DFT results

- Cu$_3$AsS$_4$ (No. 121): DFT (PBEsol) lowest optical phonon at the zone centre (negative if imaginary) 77.30 cm⁻¹
- AlBNAs (No. 160): DFT (PBEsol) energy of formation -0.60 eV/atom
- gamma titanium aluminide: LAK (remark: doubtful: the cell and its end members may not have kept one structure) energy of mixing from Al and Ti in the Fm-3m structure -487.7 meV/atom
- ZrMoN (No. 156): r2SCAN meta-GGA elastic Debye temperature 519.8 K
- ScAlN$_2$ (No. 166): DFT-LDA volume 9.5 Å³/atom
- FeB-type titanium monosilicide (No. 62): DFT-LDA density of states within about 0.2 eV of the Fermi level 0.291 states/eV per atom
- Ti$_2$NbCN$_2$ (No. 156): DFT (PBEsol) (remark: without LO-TO splitting) top optical phonon 662 cm-1
- rock-salt cesium fluoride (No. 225), at a pressure of 2 GPa: DFT (PBE) (remark: doubtful) mean linear thermal expansion coefficient at 300 K 25.66 10⁻⁶/K, mean Grüneisen parameter at 300 K 1.547; vs measured: CsF (B1, Fm-3m) at ambient pressure: linear thermal expansion coefficient 31.7 10⁻⁶/K (303 to 348 K); CsF (Fm-3m) at ambient pressure: Grüneisen parameter 1.49 (298.15 K, thermodynamic)